Calculated properties

C15 ZrFe2 in Fd-3m by r2SCAN+rVV10 -> spin moment of Zr 0.71 μB, spin moment of Fe 2.48 μB; vs lab value: ordered moment 0.32 μB (for Zr, opposite to the moments of iron, at 4.2 K, by polarised neutron diffraction, on a single crystal), ordered moment 1.56 μB (MgCu2 type, for Fe)